First-principles data

Q: What does r2SCAN meta-GGA give for orthorhombic As3SiZn2 [No. 44]?
A: The average volume per atom is 21.5 Å^3/atom.

Task: estimate the r2SCAN meta-GGA result for tetragonal Al4La2PtZn3 [No. 115].
Answer: average volume per atom 19.8 Å^3/atom

Task: estimate the r2SCAN meta-GGA result for MgPdIn2 [Cmcm].
Answer: K_0 70 GPa

Task: estimate the r2SCAN+rVV10 result for rhombohedral Cs3LiNp3Se8 [No. 166].
Answer: net magnetic moment μ 0.00 Bohr magnetons per atom

Q: What does r2SCAN+rVV10 give for triclinic C20H14N2 [No. 2]?
A: The electron effective mass is 6.20 m_e.

Task: estimate the r2SCAN shifted to the HSE06 gap result for monoclinic F6KPuRb2 [No. 12].
Answer: refractive index extrapolated to infinite wavelength 1.44, high-frequency relative permittivity 2.08, optical constant n at 589 nm 1.45, long-wavelength birefringence 0.011, double refraction for 589 nm light 0.011 and Abbe coefficient 71

Task: estimate the HSE06 hybrid DFT result for rhombohedral Ag5IO6 [No. 167].
Answer: theoretical direct band gap 1.18 eV, theoretical band gap in the presence of spin-orbit coupling 1.09 eV and theoretical SOC-corrected minimum direct gap 1.17 eV
In the lab, Ag5IO6 (R-3c) shows a band gap of 1.4 eV (optical).

Task: estimate the r2SCAN meta-GGA result for monoclinic Au8Mg2Mn [No. 12].
Answer: avg. Bader vol. (Mg) 5.5 Å^3, avg. Bader vol. (Mn) 11.2 Å^3 and avg. Bader vol. (Au) 20.9 Å^3